First-principles data

crystal	space group	case	functional	remark	result	experiment
Li2FeAs2O7	P-1	-	PBE+U	-	calculated band gap on the k-point mesh, which may exceed the true gap (0 if below 0.1 eV) 2.27 eV	-
fluorite-type Al2Cu	-	-3% biaxial strain parallel to (001), zero out-of-plane strain	DFT-PBEsol	doubtful	average in-plane stress (σ_xx + σ_yy)/2 (tensile > 0) -8.506 GPa	-
Ca3SnO	Pm-3m	on the lattice of Sr3SnO	DFT-PBE	doubtful: the gap is so narrow that the bands may be crossed or inverted	calculated energy gap 0.09 eV	-
ordered Si0.5Ge0.25Sn0.25	P3m1	uniaxial strain ε = +0.8% along [11-20]	PET-MAD-S 1.6 (machine-learned potential)	-	energy relative to the unstrained structure 0.375 meV atom⁻¹; stress along the uniaxial loading direction (positive for tension) 0.698 GPa	-
AlSc2N3	C2/m	ordering with C2/m symmetry, 44% of pairs unlike	DFT (LDA)	-	mean atomic volume 10.0 Å^3/atom	-
GaAlSb2	Pmc21	+1.8% shear strain between [100] and [010]	MS2	-	calculated energy gap 0.68 eV	-
Na6TiCrO7	Pc	-	PBE+U	-	a-axis length 5.969 Å; lattice parameter b 8.517 Å; lattice constant c 10.83 Å; conventional-cell β 123.2 deg	-
PtCoSi	F-43m	-	SevenNet-l3i5 (machine-learned potential)	-	bulk elastic modulus 190 GPa	-
cubic BaZrO3	-	+2.4% [111] uniaxial strain, lateral dimensions fixed	DFT (LDA)	doubtful	directional harmonic mean hole mass ⟨1/m_h*⟩⁻¹ 1.210 mₑ	-
NiBi	P63/mmc	on the lattice of NiSb	DFT (LDA)	-	density of states within about 0.2 eV of the Fermi energy 0.517 states/eV per atom; average band velocity magnitude at E_F 7.021 10⁵ m/s; highest spin magnetic moment among all atomic sites 0.000 μ_B	-
beta-TeO3	-	[0001]–[11-20] shear strain: +1.12%	DFT-PBEsol	-	average nearest-neighbor distance 1.932 Å; distance from oxygen to the closest atom in its first coordination shell 1.929 Å; longest O bond length in the first coordination shell 1.939 Å	-
LaAu3InAl	P2/m	-	PET-OMat-S (machine-learned potential)	-	mean atomic volume 21.5 Å^3/atom	-
β-Si3N4	-	[0001]–[11-20] shear strain: +6.75%	DFT-PBE	-	energy relative to the unstrained structure 15.04 meV atom⁻¹; shear component of the stress tensor 6.692 GPa	-
ordered Si0.5Ge0.5	Pmma	ε_biax = -1.2% in the (100) plane	PW91	without LO-TO splitting	highest phonon wavenumber at q = 0 (without LO–TO splitting) 471 cm-1	Si0.5Ge0.5 (diamond-type random alloy, Fd-3m): highest zone-centre phonon 490 cm⁻¹ (film, 300 K, Raman scattering)
Al4HfZrC5	R3m	+2% biaxial strain in the (0001) plane	optB88-vdW	-	density of states within about 0.4 eV of the Fermi energy 0.157 states/eV per atom	-
TiW	Cmmm	uniaxial strain ε = +1.5% along [010]	PET-MAD-S 1.6 (machine-learned potential)	without LO-TO splitting	highest phonon wavenumber at q = 0 (without LO–TO splitting) 227 cm-1	-
MgZn5O6	Cm	-1.2% uniaxial strain along [100]	DFT-PBE	-	a-axis length 16.83 Å; lattice parameter b 3.305 Å; lattice constant c 5.288 Å; density 5.049 g/cm3; average nearest-neighbor distance 1.991 Å; distance from magnesium to the closest atom in its first coordination shell 1.978 Å	-
NaInClI	P4/mmm	-	HSE06@PBE	-	calculated energy gap 1.25 eV	-
Ba2SnTiO6	Fm-3m	-	PBEsol+U	-	relative energy vs. the Amm2 polymorph -16.42 meV atom⁻¹	-
GeS2	-	nanosheet, in-plane uniaxial ε = +1.5%, ⊥ shortest lattice translation	DFT-PBEsol	-	calculated energy gap 1.28 eV	-
GeBiInTe4	-	nanosheet, uniaxially strained by +2.4% along a shortest lattice vector	DFT-PBEsol	doubtful	electron work function 5.25 eV	-
SrInAl2As	P3m1	-	MACE-MPA-0 (machine-learned potential)	-	ΔH_f -0.29 eV per atom	-
W3AlMo2N6	Cm	[001]–[010] shear strain: +1.5%	DFT-PBE	-	density of states within about 0.4 eV of the Fermi energy 0.323 states/eV per atom; energy relative to the unstrained structure 1.511 meV atom⁻¹; shear component of the stress tensor 3.208 GPa	-
Cd6S5Se	P-3m1	-	MACE-MPA-0 (machine-learned potential)	-	mean atomic volume 21.3 Å^3/atom	-